Computed values

formula & space group & case & lab value & theory & remark & result \\
\hline
Pb3Cl5Br & Cmc21 & P = 4.5 GPa & - & PBEsol & doubtful & average electron effective mass 0.58 m_0 \\
InGaNAs & P3m1 & +1.2% strain applied along the [1-100] axis & - & PET-OMat-S (machine-learned potential) & - & volume per atom 19.5 Å³/atom \\
CuCo & P-3m1 & - & - & PW91 & - & average DOS within approximately ±0.4 eV of the Fermi level 0.709 states/eV per atom; max. atomic spin moment ms 1.607 μB \\
Sc2InN3 & C2/c & - & - & PBEsol & - & volume per atom 11.6 Å³/atom \\
δ-ZnCl2 & - & -2.4% strain applied along the [010] axis & ZnCl2 (Pna21): a = 6.443, b = 7.693, c = 6.125 Å (X-ray diffraction, on the paper's own axes); unstrained ZnCl2 (δ, Pna21): density = 2.98 g/cm³ (calculated from lattice parameters) & PBEsol & - & unit-cell edge length a 6.427 Å; length of lattice vector b 7.625 Å; c-axis lattice parameter 6.118 Å; crystallographic density Dx 3.019 g/cm³; ⟨dNN⟩ 2.264 Å; d_min(Zn–first shell) 2.263 Å \\
InGaN2 & P3m1 & +2.4% biaxial strain in (0001), no Poisson relaxation & In0.5Ga0.5N (alloy, wurtzite, P63mc): band gap = 1.75 eV (film, 295 K, optical absorption) & HSE06@PBE & - & theoretical Eg (direct) 1.121 eV \\
Ba2ScTaO6 & Pmm2 & - & Ba2ScTaO6 (Fm-3m): band gap = 4.66 eV (powder, diffuse reflectance) & HSE06 & - & theoretical band-gap energy 2.47 eV \\
TaNb4N5 & C2/m & - & - & PBE & - & ΔEf -1.07 eV per atom \\
MnPtCoPd & P4mm & on the lattice of MnFeCoPd & - & WC & - & net magnetic moment μ 1.54 Bohr magnetons per atom \\
ScGaSi2O7 & C2 & fixed ScInSi2O7 cell & - & PBE0 & - & theoretical band-gap energy 6.16 eV \\
Al3InP4 & P-43m & - & - & GFN1-xTB (tight binding) & - & volume per atom 22.6 Å³/atom \\
Li2TiWO6 & R3 & - & - & MS2 & doubtful & average electron effective mass 2.96 m_0 \\
TiMn2Ir5B2 & P4/mbm & - & - & PBE & - & volume per atom 13.2 Å³/atom \\
Ag3Cu3Sn2 & Pmm2 & -1% isotropic strain within the (100) plane & - & PBEsol & - & volume per atom 16.0 Å³/atom \\
Cs2Li3FeO4 & Ibam & - & - & PBE+U & - & net magnetic moment μ 0.50 Bohr magnetons per atom \\
Pb2ZrTiO6 & P4/mmm & input structure: Cmmm, pressure: 5 GPa & - & PBEsol & - & enthalpy relative to the P4/mmm phase 0.000 meV/atom \\